Calculated properties

According to HSE06@PBE, dolomite-type CaB2SnO6 has a calculated smallest direct gap of 6.140 eV.
At the MS2 level, antifluorite Li2Se in Fm-3m (-1% biaxial strain in the (111) plane) shows a calculated smallest direct gap of 4.201 eV.
Measurements on K3Sb (P63/mmc) find a band gap of 1.1 eV (hexagonal, Na3As type, n-type). At the BLYP+D3(BJ) level, K3Sb in P63/mmc shows a calculated smallest direct gap of 0.657 eV.
According to r2SCAN, InGa2P3 in I-4m2 has a calculated smallest direct gap of 1.695 eV.
According to GW (G0W0 from PBEsol), ZrPtGe in F-43m, no. 216 (at a pressure of 3 GPa) has a calculated smallest direct gap of 2.435 eV.
At the HSE06@PBE level, Ca2PI in R-3m, no. 166 shows a calculated smallest direct gap of 2.772 eV.
Experiment gives BaS (Fm-3m) a smallest direct gap of 3.94 eV (NaCl structure, 2 K, at X). At the GW (G0W0 from LDA) level, rock-salt BaS in Fm-3m shows a calculated smallest direct gap of 3.725 eV.
According to HSE06@PBE, ordered ZnS0.5Te0.5 in P3m1, no. 156 (-1% (0001) biaxial strain) has a calculated smallest direct gap of 1.051 eV.
According to PBEsol, Al3BN2P2 in P-4m2, no. 115 ([001] axis strained uniaxially by +1.6%) (remark: doubtful: the gap is so narrow that the bands may be crossed or inverted) has a calculated smallest direct gap of 0.269 eV.
Experiment gives CaF2 (Fm-3m) at ambient pressure a smallest direct gap of 12.1 eV (far-UV reflectance). According to HSE06@PBE, cubic CaF2 (at a pressure of 8 GPa) has a calculated smallest direct gap of 10.27 eV.
At the HSE06@PBE level, GaBPSb in P3m1 (at 3 GPa) shows a calculated smallest direct gap of 1.657 eV.
According to GW (G0W0 from PBE), NaNCSe in R3m, no. 160 has a calculated smallest direct gap of 5.738 eV.
According to HSE06@PBE, AlBN2 in Cm, no. 8 ((001) plane strained biaxially by +1%, remaining dimensions unchanged) has a calculated smallest direct gap of 4.756 eV.
At the HSE06@PBE level, antifluorite Na2S in Fm-3m (-2% biaxial strain in the (001) plane) shows a calculated smallest direct gap of 3.579 eV.
At the PBE0@PBE level, K3AuO in Pm-3m, no. 221 (-1.5% (001) biaxial strain) shows a calculated smallest direct gap of 2.607 eV.
In experiments on ZnF2 (P42/mnm) at ambient pressure, the band gap is 7.0 eV. According to HSE06@PBE, rutile ZnF2 in P42/mnm, no. 136 (at a pressure of 9 GPa) has a calculated smallest direct gap of 6.218 eV.